Simulation summary

| Formula | Space group | Case | expt. | Functional | Computed energy gap [eV] |
|---|---|---|---|---|---|
| MgSiN₂ | P3m1, No. 156 | - | MgSiN2 (wurtzite-type superstructure, orthorhombic, Pna21): band gap = 5.6 eV (powder, X-ray absorption and emission spectroscopy) | HSE06+D3(BJ)-ATM | 2.9 |
| CSiO₄ | P321, No. 150 | - | - | PBEsol | 5.7 |
| HfTa₂C₃ (101̄0) surface | P3̄m1, No. 164 | 5.5 Å thick layer | - | revPBE | 0.0 |
| GaAs (0001) surface | R3̄m, No. 166 | 20.0 Å thick layer | bulk GaAs (phase not stated): band gap = 1.43 eV (near room temperature) | PBEsol | 0.0 |
| NbWS₂Te₂ | - | sheet | - | r2SCAN | 0.0 |
| wolframite InNbO₄ (001) surface | - | 10.4 Å thick layer | - | PBE0@PBE | 5.1 |
| KAgSb₂S₄ | C2, No. 5 | - | - | HSE06 | 1.4 |
| MoSeTe | P6₃mc, No. 186 | sheet, 2-layer slab | - | HSE06@PBE | 1.2 |